First-principles data

* indium oxide [#164]: PET-OMat-S (machine-learned potential) volume 13.0 Å³/atom; vs experiment: In2O3 (R-3c): volume = 12.61 Å³/atom (diffraction)
* ordered Ga₀.₅Al₀.₅As [#156], (0001) biaxial strain, ε = +0.75%: PBEsol volume 23.3 Å³/atom
* CrPI [#187]: optB88-vdW volume 25.6 Å³/atom
* ordered Ta₀.₅Nb₀.₅P [#44]: PBEsol volume 15.5 Å³/atom